Calculated properties

strontium lanthanum ruthenium oxide (Sr2LaRuO6) [R-3, no. 148], +1.5% biaxial strain in the (11-20) plane / MACE-MPA-0 (machine-learned potential) / energy difference ΔE with respect to the unstrained lattice: 3.634 meV/atom / mean in-plane stress (negative in compression): 2.508 GPa
InAu2Sb3 [P3m1] / PBE (remark: doubtful) / volume: 31.9 Å3/atom
ordered In0.25Ga0.75Te0.375Se0.625 [P3m1, no. 156], at 2 GPa / r2SCAN+D3(BJ) / volume: 26.3 Å3/atom
Bi2SeTe2, isolated sheet / PBEsol / wavenumber of the lowest-lying optical phonon at the Brillouin zone centre (negative if imaginary): 38.80 cm-1
PbSi3CGe3 [R3m, no. 160], at 1.5 GPa / GFN1-xTB (tight binding) / volume: 20.9 Å3/atom
simple cubic antimony, started as R-3m / rev-vdW-DF2 / volume: 29.8 Å3/atom; vs expt.: volume 31.55 Å³/atom (diffraction)
hafnium nickel silicide (Hf3Ni2Si3) [Cmcm, no. 63], +1.6% biaxial strain in the (010) plane / PBEsol / DOS within ~0.4 eV of EF: 0.542 states/eV per atom / energy difference ΔE with respect to the unstrained lattice: 6.694 meV/atom / mean in-plane stress (negative in compression): 4.446 GPa
tantalum(V) oxide [Pbam, no. 55] / LDA / volume: 16.6 Å3/atom; vs expt.: Ta2O5 (Pmmm): volume 12.73 Å³/atom (diffraction)
SiC [P-6m2] / GFN1-xTB (tight binding) / DOS within ~0.2 eV of EF: 0.404 states/eV per atom / average Fermi velocity: 5.701 10⁵ m/s / energy relative to the P3m1 phase: 1356 meV/atom
ordered Ba0.25Sr0.75Pb [Cm, no. 8], +1% biaxial strain in the (001) plane, other dimensions held / PBE / mean nearest-neighbour (NN) spacing: 3.367 angstrom / smallest first-neighbour distance of lead: 3.160 angstrom / distance from lead to the furthest atom in its first coordination sphere: 3.875 angstrom
lithium platinum palladium fluoride (Li4PtPdF12) [R-3m, no. 166] / PET-MAD-S 1.6 (machine-learned potential) / ΔEf: -2.11 eV/atom
Sn2ZrPtS4Se4, sheet, +0.75% uniaxial strain in its plane, at right angles to a shortest lattice vector / PBE0@PBE / ionization potential: 6.75 eV